First-principles data

| formula | symmetry | system | lab value | theory | result |
|---|---|---|---|---|---|
| Sr4Ti2MoRuO12 | I4/mmm | - | - | DFT-r2SCAN | calculated bandgap energy 0.60 eV |
| stibnite antimony trisulfide | No. 62 | vanadium-on-antimony substitution (3-fold site), 1 of 16 replaced | undoped Sb2S3 (orthorhombic stibnite, Pnma): band gap = 1.7 eV (single crystal, optical absorption) | DFT-r2SCAN | calculated widest gap in the density of states around EF 0.561 eV; calculated HOMO-LUMO gap 0.561 eV |